With rVV10, we obtain for C13H6F4O4Se (P2_12_12_1) a minimum optical phonon frequency ω_min at the Γ point (imaginary modes negative) of 11.83 1/cm. With PBEsol, we obtain for Sr5N2Se2 (C2/m) a V/N of 26 Å3/atom. With PBEsol+SOC, we obtain for Mn2FeGe (P4/mmm) a magnetic moment of 1.5 μB per atom. With WC, we obtain for Zr3TiO8 (P-43m) (remark: doubtful: it includes the strain energy of another functional's geometry) a ΔEf of -3.4 eV atom⁻¹. In experiments on GaSe (P63/mmc) at ambient pressure, the volume is 24.24 Å³/atom (diffraction). Calculations on gamma-gallium selenide (R3m) (at 4.5 GPa) with HSE06+D3 yield a V/N of 22 Å3/atom. With HSE06, we obtain for ordered Hf0.5Zr0.5Pt6In (I4/mmm) (+4.5% biaxial strain in the (110) plane) a V/N of 17 Å3/atom. Calculations on SiCl3 (R-3) with HSEsol yield a photon energy at which the absorption coefficient reaches 10 μm⁻¹ of 6.478 eV, a reflectance R at λ = 589 nm of 6.892 %, an index of refraction n for 589 nm light of 1.712, an extinction coefficient κ (λ = 589 nm) of 0.000, an index of refraction n for 193 nm light of 2.343 and an extinction coefficient κ (λ = 193 nm) of 0.068. With PET-OMat-S+D3(BJ) (machine-learned potential), we obtain for LiCd2GaSe3S (Cm) (Cm order with 50% unlike pairs) a V/N of 25 Å3/atom. With r2SCAN, we obtain for Zr3SiP (Cmcm) an elastic Debye temperature θD of 362.1 K. With PBEsol, we obtain for Cd2SSe (P3m1) a V/N of 26 Å3/atom. With AM05, we obtain for hexagonal lithium peroxide (P6_3/mmc) (+1.5% uniaxial strain along [1-100]) (remark: doubtful) a directionally averaged hole effective mass (harmonic mean) of 2.395 m0. Calculations on SbSc3S4Te2 (Cm) with HSE06 yield a ⟨d⟩ from the Sc site to its 4 NNs of 2.582 angstrom. With r2SCAN+D3(BJ), we obtain for W2MoReSe8 (Imm2) a longest Se bond length in the first coordination shell of 2.580 angstrom. With r2SCAN+D4, we obtain for C6H5ClN2 (P-1) a ΔEf of -0.1 eV atom⁻¹. With r2SCAN+D3(BJ), we obtain for ZrSn2S4Se2 (C2/m) (+1.5% biaxial strain in the (001) plane) a strain energy of 4.610 meV atom⁻¹ and a direction-averaged in-plane stress σip (positive for tension) of 2.052 GPa. With PBEsol, we obtain for PdAgZnAl (F-43m) (on the lattice of PdAgZnIn) a calculated band-gap energy of 0.0 eV.